{"formula": "trigonal ZrPt2O6", "sg": "P-31m", "xc": "TASK", "theoretical minimum direct band gap [eV]": 2.132}
{"formula": "GeBi2Se4", "sg": "R-3m", "xc": "r2SCAN+rVV10", "theoretical band gap [eV]": 0.67}
{"formula": "tetragonal Pb4SSe2Te", "sg": "P4mm", "xc": "PBEsol", "remark": "without LO-TO splitting", "highest phonon wavenumber at q = 0 (without LO–TO splitting) [cm⁻¹]": 190}
{"formula": "rhombohedral SiH", "sg": "R-3m", "xc": "LDA", "volume per atom [Å³ per atom]": 14.7, "expt.": "SiH (P-3m1): volume 17.15 Å³/atom (diffraction)"}
{"formula": "BaInN", "sg": "P4/nmm", "xc": "PBEsol", "E_f [eV atom⁻¹]": -0.43}
{"formula": "monoclinic LiY2RuO6", "sg": "P2_1/c", "xc": "AM05", "remark": "not the ground state", "maximum local spin moment [Bohr magnetons]": 1.437}
{"formula": "tetragonal ZrGeO4", "sg": "I4_1/amd", "xc": "LAK", "hole effective mass (harmonic mean over directions) [m_0]": 2.624}
{"formula": "orthorhombic RuPtO4", "sg": "Cmmm", "xc": "SevenNet-0 (machine-learned potential)", "highest zone-center phonon frequency of the computed cell [cm⁻¹]": 646.8}
{"formula": "Hf2V3NbN6", "sg": "P-6m2", "xc": "PET-OMAD-S (machine-learned potential)", "B_0 [GPa]": 285}
{"formula": "cubic Ir2MgGa", "sg": "Fm-3m", "xc": "MS0", "average DOS within approximately ±0.2 eV of the Fermi level [states/eV per atom]": 0.301, "⟨v_F⟩ [10⁵ m/s]": 8.796}
{"formula": "cubic Cd3ZnO4", "sg": "P-43m", "case": "biaxially strained by +1% in the (110) plane", "xc": "vdW-DF3-opt1", "wavenumber of the lowest-lying optical phonon at the Brillouin zone centre (negative if imaginary) [cm⁻¹]": 70.16}
{"formula": "tetragonal PdCu2Ag", "sg": "P4/mmm", "case": "lattice fixed to that of PdCu2In", "xc": "HSE06", "⟨v_F⟩ [10⁵ m/s]": 11.39}